Simulation summary

- trigonal ErCu2P2 [P-3m1, No. 164]: DFT (r2SCAN) formation energy -0.8 eV per atom
- monoclinic Na4Mg3Sb2O10 [C2/m, No. 12]: DFT (r2SCAN) formation energy -2.2 eV per atom
- tetragonal SrYPd6 [P4/mmm, No. 123]: DFT (r2SCAN) formation energy -0.6 eV per atom
- rhombohedral Er2NiBi2 [R3m, No. 160]: DFT-PBEsol formation energy -0.8 eV per atom
- Na2Y(CO3)2(OH) [C2/c]: DFT (r2SCAN) formation energy -2.1 eV per atom
- monoclinic KZr2Se4 [P2/m, No. 10]: DFT-PBE formation energy -1.4 eV per atom
- low-temperature LaIr2Si2: DFT (r2SCAN) formation energy -1.1 eV per atom
- hexagonal SrPtP [P6_3/mmc, No. 194]: DFT (r2SCAN) formation energy -1.2 eV per atom
- CsCl-type ZrRu: DFT (r2SCAN) formation energy -0.7 eV per atom [observed: formation enthalpy -137 kJ/mol (calorimetry)]
- hexagonal BaAu2 [P6/mmm, No. 191]: DFT-PBE formation energy -0.8 eV per atom
- monoclinic KAcRh4As4 [C2/m, No. 12]: r2SCAN+rVV10 formation energy -0.8 eV per atom
- hexagonal bismuth telluride chloride [P6_3mc, No. 186]: r2SCAN+rVV10 formation energy -0.7 eV per atom [observed: formation enthalpy -165 kJ/mol (give or take 0.023, at 298 K, from vapour pressures)]
- orthorhombic PdBi [Cmcm, No. 63]: DFT (r2SCAN) formation energy -0.3 eV per atom
- rhombohedral RbScO2 [R-3m, No. 166]: DFT (r2SCAN) formation energy -2.9 eV per atom
- tetragonal BeB2S4 [I-4, No. 82]: DFT (r2SCAN) formation energy -0.7 eV per atom
- tetragonal Gd2Cu3Sn6 [I4mm, No. 107]: DFT (r2SCAN) formation energy -0.3 eV per atom